First-principles data

formula	symmetry	system	experimental value	method	remark	result
Mg2TiO4	P4122	-1.5% biaxial strain in the (001) plane	-	AM05	-	orientationally averaged effective hole mass (harmonic average) 1.937 mₑ; E$_{strained}$ − E$_{unstrained}$ 3.295 meV atom⁻¹; mean in-plane stress (negative in compression) -3.118 GPa
YGaO3	R-3c	-	-	LDA	-	orientationally averaged effective hole mass (harmonic average) 1.145 mₑ
GaBAsP	R3m, No. 160	-	-	r2SCAN	-	orientationally averaged effective hole mass (harmonic average) 0.221 mₑ
tungsten molybdenum oxide W$_{2}$MoO$_{9}$	Cmmm, No. 65	-	-	r2SCAN	-	orientationally averaged effective hole mass (harmonic average) 1.863 mₑ
diindium trioxide	Pbca, No. 61	-	-	PBE	doubtful	orientationally averaged effective hole mass (harmonic average) 3.182 mₑ
ordered ZnS$_{0.75}$Te$_{0.25}$	Cm, No. 8	under 4 GPa	-	PBE+D3(BJ)	doubtful	orientationally averaged effective hole mass (harmonic average) 0.341 mₑ
14H-carborundum	P3m1, No. 156	(10$\bar{1}$0)-plane biaxial strain: -3%	unstrained SiC (phase not stated): hole mass 1 m_e	PBEsol	-	orientationally averaged effective hole mass (harmonic average) 0.709 mₑ; mean in-plane stress (negative in compression) -17.96 GPa
SnSi3O8	Immm	-2% biaxial strain in the (001) plane	-	PBEsol	-	orientationally averaged effective hole mass (harmonic average) 1.387 mₑ
calcium hafnium oxide	Pm$\bar{3}$m, No. 221	lattice parameters set to CaTiO$_{3}$ values	-	PBE	-	orientationally averaged effective hole mass (harmonic average) 1.103 mₑ
ordered Si$_{0.75}$Ge$_{0.25}$O$_{2}$	C2, No. 5	sheared by +2.25% between the [010] and [001] axes	-	WC	-	orientationally averaged effective hole mass (harmonic average) 2.405 mₑ
ScSbO4	Cmmm	+5.4% shear strain between [001] and [010]	-	mBJ	doubtful: the differences between the cells may be largely numerical noise or rounding	orientationally averaged effective hole mass (harmonic average) 2.269 mₑ
GePS3	Pc	-	-	vdW-DF2	-	orientationally averaged effective hole mass (harmonic average) 1.444 mₑ
gadolinium oxyselenide	P$\bar{3}$m1, No. 164	[0001] axis strained uniaxially by -1.2%	-	PBE	-	orientationally averaged effective hole mass (harmonic average) 0.665 mₑ; maximum atom-resolved spin moment 6.770 μ_B; E$_{strained}$ − E$_{unstrained}$ 1.238 meV atom⁻¹; uniaxial normal stress (compression negative) -1.694 GPa
cubic TaBiBa$_{2}$O$_{6}$	Fm$\bar{3}$m, No. 225	-	-	PBEsol	-	orientationally averaged effective hole mass (harmonic average) 0.354 mₑ
zinc(II) sulfate	F$\bar{4}$3m, No. 216	-	-	PBE	doubtful	orientationally averaged effective hole mass (harmonic average) 6.088 mₑ
In$_{2}$Ag$_{2}$GeS$_{6}$	Cc, No. 9	sheared by +3.38% between the [010] and [001] axes	-	PBEsol	-	orientationally averaged effective hole mass (harmonic average) 0.932 mₑ; E$_{strained}$ − E$_{unstrained}$ 1.645 meV atom⁻¹; shearing stress 0.696 GPa
ordered Cd$_{0.25}$Zn$_{0.75}$O	Amm2, No. 38	-	-	WC	-	orientationally averaged effective hole mass (harmonic average) 0.264 mₑ; Voigt–Reuss–Hill shear modulus 26.14 GPa; VRH-averaged elastic modulus E 73.76 GPa; Poisson's ratio (Voigt–Reuss–Hill average) 0.411; polycrystalline P-wave velocity 5.434 km/s
scandium gallium aluminum nitride ScGaAl$_{2}$N$_{4}$	Pm, No. 6	-	-	PBE	-	orientationally averaged effective hole mass (harmonic average) 2.946 mₑ
2H-gallium monophosphide	-	[1$\bar{1}$00] axis strained uniaxially by +1%	unstrained GaP (F-43m): hole mass 0.5 m_e (mean value)	TASK	-	orientationally averaged effective hole mass (harmonic average) 0.330 mₑ
copper indium scandium oxide Cu$_{2}$InScO$_{4}$	P$\bar{3}$m1, No. 164	-	-	WC	doubtful	orientationally averaged effective hole mass (harmonic average) 1.395 mₑ
tantalum niobium oxide TaNbO$_{5}$	Pmc2$_{1}$, No. 26	-	-	PBE	doubtful	orientationally averaged effective hole mass (harmonic average) 4.261 mₑ
magnesium zinc tin oxide MgZnSn$_{2}$O$_{6}$	R3, No. 146	-	-	PBEsol	-	orientationally averaged effective hole mass (harmonic average) 2.028 mₑ; Voigt–Reuss–Hill shear modulus 63.50 GPa; VRH-averaged elastic modulus E 167.7 GPa; c$_{11}$ 289.2 GPa; c$_{12}$ 135.8 GPa
bismuth oxyselenide	I4/mmm, No. 139	-	hole mass 2.41 m_e (single crystal, longitudinal, ARPES)	PBE	doubtful	orientationally averaged effective hole mass (harmonic average) 0.478 mₑ
GeSi2O6	C222	-	-	PBEsol	doubtful	orientationally averaged effective hole mass (harmonic average) 3.014 mₑ
InB$_{2}$AlN$_{4}$	P3m1, No. 156	-	-	PBE	-	orientationally averaged effective hole mass (harmonic average) 0.614 mₑ
tin tungsten oxide SnWO$_{5}$	Pmn2$_{1}$, No. 31	-	-	PBE	-	orientationally averaged effective hole mass (harmonic average) 2.473 mₑ
Mg2InAl3O8	Cm	-1.6% biaxial strain in the (100) plane	-	PBEsol	-	orientationally averaged effective hole mass (harmonic average) 3.849 mₑ; E$_{strained}$ − E$_{unstrained}$ 6.234 meV atom⁻¹; mean in-plane stress (negative in compression) -5.889 GPa
cadmium(II) telluride	-	-	hole mass 0.75 m_e (zincblende, 300 K)	revPBE	-	orientationally averaged effective hole mass (harmonic average) 0.165 mₑ
ordered CsCl$_{0.5}$Br$_{0.5}$	R$\bar{3}$m, No. 166	-	-	WC	doubtful	orientationally averaged effective hole mass (harmonic average) 1.994 mₑ
Zn$_{3}$Cd$_{3}$STe$_{5}$	Cm, No. 8	(001)-plane biaxial strain: -1%	-	LDA	-	orientationally averaged effective hole mass (harmonic average) 0.190 mₑ; E$_{strained}$ − E$_{unstrained}$ 1.692 meV atom⁻¹; mean in-plane stress (negative in compression) -0.958 GPa
MgLa2TiO6	P21/c	-0.8% uniaxial strain along [100]	-	PBEsol	doubtful	orientationally averaged effective hole mass (harmonic average) 1.299 mₑ
sodium bismuth tetrafluoride	R$\bar{3}$m, No. 166	-	-	PBE+D3	-	orientationally averaged effective hole mass (harmonic average) 3.266 mₑ